Calculated properties

Compound	Symmetry	System	Method	Calculated band gap [eV]	measured
Co₂HfSi₂	No. 139	+2% equibiaxial strain in (110), other strain components zero	HSE06	0.00	-
B₂PSb	No. 160	biaxial ε_∥ = +3%, (0001) plane	PBEsol	0.46	-
BaPtTe	No. 187	-	LDA	0.00	-
ZnSnO₃	No. 62	-	HSE06	3.10	ZnSnO3 (phase not stated): band gap = 3.5 eV (1e+20 carriers per cm³)
MgZn₂O₃	No. 156	biaxial ε_∥ = +3%, (0001) plane	LDA	1.18	MgZn2O3 (alloy, P63mc): band gap = 3.99 eV (film, optical transmission)
Mg4ZnO5	R-3m	at 3 GPa	AM05	3.48	-
Pt₃In₂Cu	No. 164	with the lattice vectors of Pt₃Ag₂Cu	HISS	0.00	-
SrGa₂	No. 191	-	HSE06	0.00	-